Calculated properties

In the lab, HfPtSi (Pnma) shows a volume of 15.91 Å³/atom (diffraction).
Task: estimate the DFT (r2SCAN) result for HfPtSi in F-43m.
Answer: volume 18.6 Å³/atom

Q: What does r2SCAN, from the Fermi surface give for Al₉Fe₂Ba in #191?
A: The mean intraband plasma frequency is 2.46 eV.

Task: estimate the DFT (r2SCAN) result for PrZnAl in C2/m (remark: 4f moments left out).
Answer: magnetic moment 0.00 Bohr magnetons per atom

Q: What does r2SCAN, against HSE06's band edges give for the Zn_Sn defect in Sn₃Ti₂O₁₀ in #35?
A: The donor CTL below the CB minimum is 2.98 eV, the EA − EV is 0.62 eV and the depth of the defect's deepest level from the nearer band edge is 0.62 eV.

Q: What does DFT (r2SCAN) give for a (111) slab of Sn₂CdTb in #123?
A: The work function is 3.99 eV.

Q: What does r2SCANh give for In₄HgAs₄Se in #160?
A: The computed energy band gap is 0.39 eV.

Q: What does DFT (r2SCAN) give for Mo₃RbSe₃ in #176?
A: The volume is 24.7 Å³/atom.

Q: What does PBE0 give for RhAg₃La₂Ca₃F₁₈ in #1?
A: The computed energy band gap is 4.98 eV.

Task: estimate the HSE06, as a correction to r2SCAN result for the (010) surface of M-YTaO4 in C2/c (atoms: as cut, against: SiC).
Answer: IP_HSE06 8.50 eV and EA (HSE06) 2.79 eV

Task: estimate the DFT (r2SCAN) result for Co₅Ta₃ in #166.
Answer: density ρ 13.13 g cm⁻³, energy relative to competing phases 65 meV atom⁻¹, crystal binding energy relative to isolated atoms 6.03 eV/atom and total DOS at the Fermi energy 0.74 per eV per atom

Q: What does DFT (r2SCAN) give for a (112) slab of IrErP in #109?
A: The E_surf is 1.36 J m⁻².

Task: estimate the DFT (r2SCAN) result for Nb2Co4P3 in P-62m.
Answer: volume 12.1 Å³/atom

Task: estimate the r2SCAN+rVV10 result for Sn₂OCN₂ in #56.
Answer: volume 16.5 Å³/atom

Q: What does r2SCAN+rVV10 give for HfCuCsTe₃ in #63?
A: The magnetic moment is 0.00 Bohr magnetons per atom.

In the lab, CuSe (P63/mmc) shows a cohesive energy of 603 kJ/mol, or 3.12 eV per atom (heats of formation). In the lab, CuSe (klockmannite, P63/mmc) shows a density of 6.128 g/cm³ (298 K, X-ray cell volume).
Q: What does r2SCAN+rVV10 give for beta-CuSe?
A: The density ρ is 6.12 g cm⁻³, the energy relative to competing phases is 19 meV atom⁻¹, the crystal binding energy relative to isolated atoms is 3.59 eV/atom and the total DOS at the Fermi energy is 0.30 per eV per atom.

Q: What does DFT (r2SCAN) give for Sc2O2(SO3) in P21/c?
A: The shear modulus μ is 52 GPa and the modulus of elasticity is 133 GPa.

Q: What does r2SCAN+rVV10 give for BiThTe in P4/nmm?
A: The compression modulus is 73 GPa.

Q: What does r2SCANh give for Sn₁₆Ti₇GeO₃₂ in #23?
A: The computed energy band gap is 1.92 eV.

Q: What does DFT (r2SCAN) give for K2HfO3 in P63/mcm?
A: The magnetic moment is 0.00 Bohr magnetons per atom.

Task: estimate the DD-r2SCANH result for ErRbS₂ in #166 (remark: 4f levels left out).
Answer: computed energy band gap 3.99 eV

In the lab, Ag2KPS4 (I-42m) shows an optical gap of 2.92 eV (at an unstated temperature, from a Tauc plot).
Q: What does an optimally tuned hybrid with spin-orbit coupling give for Ag₂KPS₄ in #121?
A: The computed energy band gap is 2.86 eV.

Task: estimate the DFT (r2SCAN) result for Ni21Sn2P6 in Fm-3m.
Answer: shear modulus μ 62 GPa and modulus of elasticity 168 GPa

Q: What does DFT (r2SCAN) give for MgSO₃ in #148?
A: The density ρ is 2.94 g cm⁻³, the energy relative to competing phases is 76 meV atom⁻¹ and the crystal binding energy relative to isolated atoms is 4.66 eV/atom.

Q: What does r2SCAN+rVV10 give for Tm₄Li₃Te₈ in #164?
A: The ΔHf is -1.44 eV/atom.